rigid-ion Morse (force field) predicts that ordered Mg0.5Zn0.5O (space group R-3m, no. 166) has a G_VRH of 106.7 GPa, an E_Hill of 267.1 GPa and an energy relative to the Pmn21 phase of -94.80 meV per atom.
PBEsol gives ordered BaSe0.5S0.5 (space group P4/mmm, no. 123) (+3.6% biaxial strain parallel to (001)) a strain perpendicular to the (001) plane of -1.027 %.
Tersoff (force field) gives 15R-SiC (applied [0001]–[11-20] shear of +0.75%) a strain energy E_s of 0.290 meV per atom and a τ of 1.198 GPa.
PBEsol gives YLuO3 (yttrium lutetium oxide) (space group R3c, no. 161) (uniaxial strain ∥ [11-20]: +1.5%) (remark: doubtful) a m_h* (harmonic average over directions) of 1.727 m0.
PBE gives Hg3Zn3TeS2Se3 (space group P31m, no. 157) a cell length a of 7.287 Å, a unit cell dimension c of 6.948 Å, a D_calc of 6.375 g cm⁻³ and a mean distance to the closest neighbouring atom of 2.500 Å.
When unstrained Ti5Ge3 (P63/mcm) is measured, the volume is 16.06 Å³/atom (diffraction). PBEsol gives Ti5Ge3 (titanium germanide) (space group P63/mcm, no. 193) (uniaxial strain ∥ [0001]: +3%) a mean atomic volume of 16.0 Å3/atom.
PBEsol gives BeZnTe2 (beryllium zinc telluride) (space group P3m1, no. 156) a mean atomic volume of 25.0 Å3/atom.
PET-OMat-S (machine-learned potential) gives CuAu-I Ga0.5Al0.5As (-1% biaxial strain parallel to (001)) a frequency of the lowest Γ-point optical mode (negative values denote imaginary frequencies) of 81.80 cm⁻¹.